Calculated properties

formula  symmetry  system  theory  remark  result  experiment
chromium(III) tantalate (CrTaO₄)  #65  under biaxial strain of -3% in the (001) plane, other dimensions fixed  PBEsol  -  theoretical band gap 0.00 eV  unstrained CrTaO4 (alloy, P42/mnm): band gap = 2.82 eV (UV-vis diffuse reflectance)
ordered MgSn₀.₅Si₀.₅O₃  #146  -  rigid-ion Morse (force field)  -  elastic constant C44 51.62 GPa; Poisson's ratio (Hill average) 0.302; longitudinal speed of sound in a polycrystal 7.478 km/s; transverse speed of sound in a polycrystal 3.981 km/s; elastic Debye temperature 608.3 K  -
Si₄GeC₃  #215  under uniaxial strain of -0.5% in the [111] direction  PBEsol  doubtful  density of states within about 0.2 eV of the Fermi level 0.116 states/eV per atom  -
ordered Sn₀.₇₅Ge₀.₂₅O  #8  -  HSE06@PBE  -  theoretical band gap 0.97 eV  -
Fe2Mn3Ni3  Pmmm  -  PET-OMat-S (machine-learned potential)  without LO-TO splitting  highest zone-center phonon 268 cm-1  -
Na5Cl4Br  R-3m  -1.2% biaxial strain in the (0001) plane  LDA  -  volume 21.2 Å³/atom  -
Ba2CdWO6  Fm-3m  on the lattice of Ba2CoWO6  PBE  -  theoretical smallest direct gap 3.290 eV  -
iron(III) antimonate (FeSbO₄)  #22  +0.8% biaxial strain parallel to (100)  r2SCAN  -  lattice constant a 5.485 Å; lattice constant b 5.486 Å; lattice constant c 9.966 Å; density 5.351 g/cm³; mean distance to the nearest neighbour 1.977 Å; shortest distance from Sb to its first shell of neighbours 1.963 Å  unstrained FeSbO4 (rutile, P42/mnm): density = 6 g/cm³ (powder)
PbSrPI  -  2D sheet  PBE+D3  doubtful  ionization potential 6.04 eV  -
ordered Sn₀.₅Si₀.₂₅Ge₀.₂₅O₂  #47  +1% biaxial strain parallel to (001)  PET-OMat-S+D3(BJ) (machine-learned potential)  -  volume 10.8 Å³/atom  -
ordered LiCl₀.₇₅Br₀.₂₅  #12  -1.5% biaxial strain parallel to (001)  PBE  -  theoretical smallest direct gap 5.722 eV  -
ordered Ga₀.₂₅Al₀.₇₅Sb  #38  -  PBE  -  theoretical band gap 0.53 eV  -
AlTa₅C₆  #47  -  rev-vdW-DF2  doubtful: it includes the strain energy of another functional's geometry  formation energy -0.54 eV/atom  -
In₂YN₃  #164  -  PBE  -  density 7.339 g/cm³; mean distance to the nearest neighbour 2.386 Å; lattice constant a 3.407 Å; lattice constant c 8.115 Å; mean distance from the In site to its 6 nearest neighbours 2.385 Å  -
ordered Mo₀.₄W₀.₆N  #187  -  rSCAN  -  volume 10.1 Å³/atom  -
MnCuS₂  #166  -  SevenNet-0 (machine-learned potential)  not the ground state  lowest optical phonon at the zone centre (negative if imaginary) 30.95 cm⁻¹  -
Ga4C  Pm-3m  -  MACE-MPA-0 (machine-learned potential)  -  energy relative to the P-43m structure 155.4 meV/atom  -
Hf₃WO₈  #65  -  PBE  -  density 9.345 g/cm³; mean distance to the nearest neighbour 2.054 Å; lattice constant a 6.843 Å; lattice constant b 6.926 Å; lattice constant c 6.353 Å; mean distance from the Hf site to its 6 nearest neighbours 2.106 Å  -
InGa3Se3S  P3m1  -  SevenNet-l3i5+D3(BJ) (machine-learned potential)  -  bulk modulus 36 GPa  -
ReWO₆  #123  under uniaxial strain of +3% in the [001] direction  LAK  -  volume 14.1 Å³/atom  -
SnTiS₄  -  2D sheet, +3% uniaxial strain along the shortest lattice vector  PBE  -  electron affinity 6.31 eV  -
FeVCdO₄  #62  -  PBE+U  -  lattice constant a 9.380 Å; lattice constant b 3.050 Å; lattice constant c 10.84 Å  -
GeBiSbTe4  R3m  -  LDA  -  volume 30.4 Å³/atom  -
ordered CuIn₀.₅Al₀.₅O₂  #187  at 6 GPa  MACE-MPA-0 (machine-learned potential)  -  volume 11.7 Å³/atom  -